Hf3N2Te (P63/mmc) by r²SCAN → bulk modulus B 190 GPa
LiGaAlSbO6 (Pna2_1, no. 33) by r²SCAN → bulk modulus B 138 GPa
Li2Ag8Pb5Mg5S20 (I-4, no. 82) by r2SCAN+rVV10 → bulk modulus B 52 GPa
Hf2Os3Al2 (I4/mmm, no. 139) by r²SCAN → bulk modulus B 226 GPa
Hf3N4 (R-3m, no. 166) by r²SCAN → bulk modulus B 210 GPa; vs experiment: Hf3N4 (cubic Th3P4 type, I-43d): bulk modulus 250 GPa (approximate, preliminary, pressure derivative fixed at 4)
WN2 (P-6m2) by r²SCAN → bulk modulus B 376 GPa
Ac4Co3WO12 (P21/c) by r2SCAN+U → bulk modulus B 125 GPa
La2O3 (P2_1/m, no. 11) by r²SCAN → bulk modulus B 63 GPa; vs experiment: La2O3 (P-3m1): bulk modulus 113 GPa (powder, high-pressure equation of state)
Ca4SnSe2S3 (P4/nmm, no. 129) by r²SCAN → bulk modulus B 57 GPa
ZnAs2O4 (P2_1/c, no. 14) by r2SCAN+rVV10 → bulk modulus B 40 GPa
LuMn26Co27 (Pm-3m, no. 221) by r²SCAN → bulk modulus B 196 GPa
Rb2BaHfO4 (P2/c, no. 13) by r2SCAN+rVV10 → bulk modulus B 75 GPa
Zr3Al2Si (Cmcm, no. 63) by r²SCAN → bulk modulus B 122 GPa
Rb3BiS3 (P213) by r²SCAN → bulk modulus B 15 GPa
Bi4Sc3InO16 (P2, no. 3) by r²SCAN → bulk modulus B 150 GPa
LiVP (P4/nmm) by r²SCAN → bulk modulus B 67 GPa
Mg4FeRh6P6 (Im-3m, no. 229) by r²SCAN → bulk modulus B 159 GPa
BaCuGe (P6_3/mmc, no. 194) by GGA-PBEsol → bulk modulus B 53 GPa
Ni4Ga3Sn2 (I4/mmm, no. 139) by GGA-PBEsol → bulk modulus B 86 GPa
MgIn2SeS3 (P4_1, no. 76) by r2SCAN+rVV10 → bulk modulus B 73 GPa
LuNbO4 (I4_1/amd, no. 141) by r²SCAN → bulk modulus B 146 GPa
Ca2AgN (Cmcm) by GGA-PBEsol → bulk modulus B 56 GPa
LuYO2(O2) (Cm) by r²SCAN → bulk modulus B 165 GPa
Li2Bi2GaO5(OH)5 (P1, no. 1) by r2SCAN+D4 → bulk modulus B 70 GPa
ordered Cs2LiGe3Sb0.25As0.75 (R3, no. 146) by r²SCAN → bulk modulus B 19 GPa
La3NiInS7 (P6_3, no. 173) by r²SCAN → bulk modulus B 56 GPa
TaTe2 (C2/m) by r2SCAN+D4 → bulk modulus B 44 GPa
BaAg2SiS4 (I222) by r2SCAN+rVV10 → bulk modulus B 52 GPa
MgZrO3 (R-3, no. 148) by r²SCAN → bulk modulus B 156 GPa
YIn2Te4 (R-3m) by r2SCAN+rVV10 → bulk modulus B 30 GPa
monoclinic CuO (C2/c) by r2SCAN+U+rVV10 → bulk modulus B 117 GPa
SnO(SeO4) (C2/c, no. 15) by r2SCAN+rVV10 → bulk modulus B 62 GPa